First-principles data

crystal	space group	system	theory	remark	result	measured
SmNdFe4Co13	R3m	-	PBE	-	volume 13.1 Å³/atom	-
NaLiTaNbO6	R3	-	revTPSS	doubtful: it includes the strain energy of another functional's geometry	formation energy -2.56 eV/atom	-
In3NP2	P3m1	-	PBEsol	-	density 5.312 g/cm³; mean distance to the nearest neighbour 2.353 Å; lattice constant a 3.942 Å; lattice constant c 9.767 Å; mean distance from the In site to its first shell of neighbours 2.410 Å	-
HfZrMo2N4	Pmm2	-	r²SCAN	-	density of states within about 0.2 eV of the Fermi level 0.246 states/eV per atom	-
TaTiRu2	P4/mmm	+1.5% biaxial strain in the (100) plane	PBEsol	-	density of states within about 0.2 eV of the Fermi level 0.807 states/eV per atom; energy relative to the unstrained cell 7.484 meV/atom; mean in-plane stress, positive in tension 5.710 GPa	-
W4S5Se3	P3m1	-3% biaxial strain in the (0001) plane, other dimensions held	PBE+D3(BJ)	-	mean electron effective mass 0.43 m_e	-
beta-Si3N4	-	-1.2% biaxial strain in the (0001) plane	HSE06@PBE	-	theoretical smallest direct gap 5.916 eV	unstrained Si3N4 (Fd-3m): band gap 5.05 eV
ordered CoGe1.75Si0.25	C2	-	PBE	-	shortest distance from Si to its first shell of neighbours 2.418 Å; longest distance from Si to its first shell of neighbours 2.420 Å	-
GdPtHgZn	F-43m	-	r²SCAN	-	density of states within about 0.2 eV of the Fermi level 0.519 states/eV per atom; mean Fermi velocity 7.505 10⁵ m/s; spin polarisation near the Fermi level 3.36 %; largest spin moment on one atom 7.073 μB	-
HfPtSi	F-43m	+3% uniaxial strain along [001]	LAK	-	volume 19.1 Å³/atom	unstrained HfPtSi (Pnma): volume 15.91 Å³/atom (diffraction)
IrCo3GeSi3	R3	+1% uniaxial strain along [11-20]	SevenNet-0 (machine-learned potential)	-	volume 12.1 Å³/atom	-
NiCr2Se4	Fd-3m	-	PBE	doubtful	density 5.821 g/cm³; mean distance to the nearest neighbour 2.383 Å; lattice constant a 10.30 Å; mean distance from the Ni site to its 4 nearest neighbours 2.329 Å	-
CdSnO2	Pm	-	HSE06@PBE	-	theoretical band gap 1.17 eV	-
Mo5Si3	P63/mcm	-1% uniaxial strain along [0001]	r²SCAN	-	volume 14.4 Å³/atom	unstrained Mo5Si3 (I4/mcm): volume 14.17 Å³/atom (diffraction)
SiO2	I41/amd	-	PBE	-	energy relative to the P41212 structure 113.3 meV/atom	-
WC-type WN	-	-	r²SCAN	-	density of states within about 0.2 eV of the Fermi level 0.491 states/eV per atom; mean Fermi velocity 7.315 10⁵ m/s	-
MnFeCo3Ni3	P4mm	-	SevenNet-l3i5 (machine-learned potential)	-	formation energy -0.01 eV/atom	-
KNaSbNbO6	F-43m	-1.5% biaxial strain in the (110) plane	PBE	without LO-TO splitting	highest zone-center phonon frequency 883 cm-1	-
K2SeO	P63mc	+1.6% uniaxial strain along [0001]	LDA	-	volume 23.0 Å³/atom	-
γ-Ni	-	-	PBE	-	net magnetic moment 0.62 μB/atom	saturation moment per atom 0.6 μB (bulk)
HfZrSi2O8	Pmmm	-	SevenNet-0 (machine-learned potential)	-	formation energy -2.76 eV/atom	-
CoTa2	Fm-3m	-	RPBE	-	formation energy 0.31 eV/atom	-
Fe2SSe	-	sheet, +3% uniaxial strain along a shortest lattice vector, other dimensions held	r²SCAN	-	theoretical band gap 0.00 eV	-
GaAlAsSb	P3m1	-	HSE06@PBE	-	theoretical band gap 0.74 eV	-